Computed values

Crystal, Space group, System, Functional, Remark, Result, experimental value
La5Sn3, P63/mcm, -, "Meep, on r²SCAN+rVV10", -, contrast of the mask's dense lines 92.2 %; mask's difference in best focus between two pitches 14.6 nm, -
Sr4BiNTe, I4mm, -, r²SCAN+rVV10, -, shear modulus 25 GPa; Young's modulus 62 GPa, -
Ga4GeSb2Te, I-42m, -, r²SCAN+rVV10, -, volume 27.4 Å³/atom, -
SmPtGe, Pnma, (201) surface plane, r²SCAN, -, surface energy 1.28 J/m2, -
Fe5B2, C2/c, "u: 6.6, double counting: fixed, bands: r2scan, kelvin: 600", "r²SCAN+DMFT at 600 K with U = 6.6 eV and a fixed double counting, paramagnetic, with an assumed rate for phonons", -, paramagnet's resistivity at 600 K by DMFT 95 μΩ cm, -
BaSn2P2, R-3m, -, r²SCAN+rVV10, -, volume 27.4 Å³/atom, -
NdNiSiN, P4/nmm, -, GGA-PBEsol, 4f moments left out, net magnetic moment 0.00 μB/atom, -
TiNbC2, R-3m, -, r²SCAN, -, density 6.39 g/cm³; energy above competing phases 7 meV/atom; cohesive energy 7.43 eV/atom; states at Fermi level 0.30 per eV per atom, -
LiNiNbO4, P4122, -, r²SCAN+U, -, largest atomic moment 1.68 μB; magnetisation 0.00 T; lead of parallel spins over the best other order -2 meV per magnetic atom, -
MgCuAs, F-43m, -, r²SCAN, -, volume 16.9 Å³/atom, MgCuAs (P4/nmm): volume = 16.31 Å³/atom (diffraction)
BiInS2, P21/m, -, r²SCAN+rVV10, -, net magnetic moment 0.00 μB/atom, -
InTi3N2, P63/mmc, "double counting: following, bands: r2scan, kelvin: 600, wavelength: 5000", r²SCAN+DMFT at 600 K with no U on the anions, -, "paramagnet's gap in DMFT's optics 0.0 eV; reflectance at 5000 nm by DMFT 83 %; absorption coefficient at 5000 nm by DMFT 24.7 per μm; weight of the conductivity under 0.5 eV by DMFT, as a share of the bands' 100 %; solar absorptance of a flat surface by DMFT 40.5 %; daylight transmittance of a metal's 10 nm film by DMFT 26 %", -
In3AlN4, Cm, -, r²SCAN+rVV10, -, shear modulus 67 GPa; Young's modulus 176 GPa, -
Pd4Au3, Immm, -, r²SCAN, -, "spin polarisation of the current, negative for the minority spin 0.00 %; lowest plasma frequency of any direction 4.71 eV; highest plasma frequency of any direction 5.81 eV; resistivity times mean free path 9.7 10⁻¹⁶ Ω m²; resistivity times mean free path, along the best axis 7.0 10⁻¹⁶ Ω m²; resistivity times mean free path, along the worst axis 14.0 10⁻¹⁶ Ω m²", -
MnGaAl3, Imma, -, r²SCAN, -, shear modulus 51 GPa; Young's modulus 127 GPa, -
Nb5Si3B, P63/mcm, -, r²SCAN, -, "resistivity at 300 K of a square wire 8 nm wide in r2SCAN, with any correction for spin-orbit coupling 51.2 μΩ cm; Drude lifetime of the electrons at 300 K 9.7 fs; phonon-limited resistivity at 77 K by Ziman's formula in r2SCAN, with any correction for spin-orbit coupling 4.22 μΩ cm; plasma energy in r2SCAN 3.56 eV; rise of the phonon-limited resistivity with temperature at 300 K in r2SCAN, with any correction for spin-orbit coupling 0.401 % per K; ratio of the highest to the lowest resistivity by direction in r2SCAN, with any correction for spin-orbit coupling 1.23", -
HfZr3N4, P-3m1, -, r²SCAN, -, formation energy -1.96 eV/atom, -
SbTe, Fm-3m, "gap: HSE06, wavelength: 193, period: 100, width: 30, height: 225", "Meep, on r²SCAN+rVV10", -, wire-grid extinction ratio at 193 nm 58.2 dB; wire-grid transmittance at 193 nm 15 %, -
RhPd4, I4/m, -, "Meep, on r²SCAN", -, wire-grid extinction ratio at 365 nm 24.5 dB; wire-grid transmittance at 365 nm 71 %, -
RbSF5, Pnma, (100) surface plane, r²SCAN+rVV10, -, surface energy 0.17 J/m2, -
Co7Pt3, C2/m, -, r²SCAN, -, ratio of the second-greatest to the greatest of the three principal plasma energies 0.97; share of sunlight that a flat surface absorbs 29 %; transmittance of daylight through a film 10 nm thick 19 %; plasmonic quality −ε1/ε2 at 633 nm 0.48; reflectance at 633 nm 67 %; contrast of the reflectance between polarisations at 633 nm 2 points, -
AgZnGaS3, P21, -, r²SCAN, -, electronic permittivity by r2SCAN 5.89, -
orthorhombic PdGe, -, "gap: HSE06, wavelength: 248, period: 100, width: 30, height: 150", "PBEsol, with independent particles", -, film's refractive index n at 248 nm 2.01; film's extinction coefficient k at 248 nm 2.43, -
Sc3Ni2Zn3, P-62m, -, r²SCAN, -, volume 16.5 Å³/atom, -
CdAlSbSe, R3m, (11-20) surface, r²SCAN, -, surface energy 0.47 J/m2, -
thoreaulite (SnTa2O6), -, -, r²SCAN, -, lattice thermal conductivity in its best direction at 300 K by the Boltzmann equation in r2SCAN 4.51 W/(m K), -
Sr2P2Se6, P21/c, -, r²SCAN-L, -, mean shielding of ³¹P 128 ppm; spread of ³¹P's shielding between its sites 0 ppm, -
HgGa4As4Se, Imm2, "temperature: 600, bands: hse06, carriers: electrons, doping: 19", "AMSET without the carriers' screening of phonons (r²SCAN's bands fitted to HSE06's, with spin-orbit coupling)", -, share of polar phonons in the pure crystal's scattering of electrons at 600 K 94 %; rate at which polar phonons scatter electrons in the pure crystal at 600 K 21.8 per ps; Seebeck coefficient with 10¹⁹ electrons per cm³ at 600 K by AMSET -92 μV/K, -
MgSb2Te4, R-3m, -, HSE, -, volume 32.2 Å³/atom, -
Hf3AlN, Cmcm, (130) surface plane, r²SCAN, -, work function 3.93 eV, -
NpIn3, Pm-3m, -, "Meep, on r²SCAN", -, wire-grid extinction ratio at 365 nm 23.8 dB; wire-grid transmittance at 365 nm 67 %, -
Ba2La2Se5, Cmcm, -, r²SCAN+rVV10, -, net magnetic moment 0.00 μB/atom, -